Computed values

Within HSEsol, the point defect Na_Sn in A15 niobium-tin (Na doping level: 12.5%) is found to have a density of states within about 0.4 eV of the Fermi level of 0.870 states/eV per atom. Within MACE-MPA-0 (machine-learned potential), TiGeO4 in C2/m, monoclinic is found to have a formation energy of -2.47 eV/atom. The point defect Ru_Fe^{0} in Fe3RuTa2 in P63/mmc, hexagonal (calculated in a cell of 36 atoms) was studied in r²SCAN, where its mean outward shift of the defect site's first shell of neighbours equals 0.025 Å and its largest shift of a host atom equals 0.070 Å. Within PBEsol, the (100) surface of PtAu3 in I4/mmm (10.3 Å film) is found to have a surface energy of 1.47 J/m2. cubic germanium telluride was studied in r²SCAN+rVV10 (remark: doubtful: the gap is so narrow that the bands may be crossed or inverted), where its theoretical band gap equals 0.12 eV. When GeTe (distorted rock salt, R3m) is measured, the band gap is 0.6 eV. Within LDA, P substituting for As in a sheet of InAsS3 (1 in 4) (remark: doubtful: it includes the strain energy of another functional's geometry) is found to have a substitution energy of 0.16 eV. Be2SrN2 (100) in I4/mcm, tetragonal (t_film = 11.2 Å) was studied in SG4, where its electron affinity equals 2.99 eV. ordered CdS0.4Se0.6 in Cm, monoclinic was studied in r²SCAN, where its theoretical widest gap near the Fermi level equals 1.061 eV and its theoretical gap between filled and empty levels equals 1.061 eV. Within PBEsol, VHf2N2 in C2/m, monoclinic is found to have a bulk modulus of 231 GPa. Within r²SCAN, Al6AsSb5 (100) in C2, monoclinic (t_film = 19.3 Å) is found to have an ionization potential of 5.14 eV. ZnAgPtSc (110) in F-43m, cubic (t_film = 11.3 Å) was studied in PBEsol, where its surface energy equals 1.26 J/m2. Within r²SCAN, the point defect W_Nb in Nb3ZrMg4N8 in R-3m, rhombohedral (on 1 of 6 sublattice sites) is found to have a lattice constant a of 6.161 Å, a lattice constant c of 15.47 Å, a mean distance from the doped site to its 6 nearest neighbours of 2.151 Å and a change in volume per atom of -0.722 %. ordered Cs0.5K0.5MgSb in P4mm, tetragonal was studied in HLE17, where its theoretical widest gap near the Fermi level equals 1.588 eV and its theoretical gap between filled and empty levels equals 1.588 eV. The (110) facet of CoCrO4 (cobalt chromate) in Cmcm, orthorhombic (t_film = 13.4 Å) was studied in PBEsol (remark: doubtful: two programs disagree under PBEsol), where its largest spin moment on one atom equals 0.953 μB. Within rVV10, a 2D sheet of Pt2HfS3Se3 in Cm, monoclinic (number of layers: 2) (remark: doubtful) is found to have an electron affinity of 5.20 eV. Within rev-vdW-DF2, the point defect V_Zn^{0} (site 2 of 6) in ordered ZnSe0.125Te0.875 in Cm, monoclinic (32-atom supercell, referenced to the pure elements) (remark: doubtful: it includes the strain energy of another functional's geometry) is found to have a formation energy of 1.83 eV.